formula & symmetry & case & measured & theory & mean atomic volume [Å³ per atom] \\
\hline
Sr2MgWS6 & I4/m & - & - & vdW-DF-C09 & 21.6 \\
Mn$_3$FeF$_{10}$ & P2$_1$/c & - & - & PBE+U & 13.9 \\
Li$_5$TaO$_5$ & C2/m & - & - & vdW-DF-cx & 10.0 \\
La$_2$Sc$_2$N$_3$F$_3$ & Pm & - & - & SevenNet-l3i5+D3(BJ) (machine-learned potential) & 14.9 \\
TiCo$_4$Al & F-43m & - & - & PBEsol & 11.5 \\
Nb$_2$CO & R-3m & uniaxial [1-100] strain of +2% & - & PBEsol & 11.3 \\
Ti$_3$Ni$_3$Ga$_2$B & Amm2 & (001) biaxial strain, ε = -1% & - & PBEsol & 12.5 \\
ordered Ge$_{0.125}$Si$_{0.875}$ & Amm2 & under 1.5 GPa pressure & - & PET-OMAD-S (machine-learned potential) & 20.0 \\
Al$_3$Nb$_3$N$_8$ & P-6 & - & - & LDA & 13.5 \\
IrCoAl$_2$ & Fm-3m & - & - & r2SCAN & 12.5 \\
NiAs-type CrTe & - & uniaxial [11-20] strain of -1% & unstrained CrTe (P63/mmc): volume = 21.31 Å³/atom (diffraction) & PBEsol & 20.9 \\
GeSn$_5$ & P3m1 & - & - & PET-OMAD-S (machine-learned potential) & 32.7 \\
BiSbSeTe$_2$ & Cm & (001) biaxial strain, ε = +2% & - & PBE+D3(BJ) & 31.5 \\
La$_2$NiGe$_3$ & P6/mmm & - & - & PBE & 22.3 \\
ordered Hf$_{0.5}$Zr$_{0.5}$N & P4/nmm & - & - & MACE-MPA-0 (machine-learned potential) & 12.0 \\
Cs$_2$PbClF$_6$ & Fm-3m & - & - & PBEsol & 22.4 \\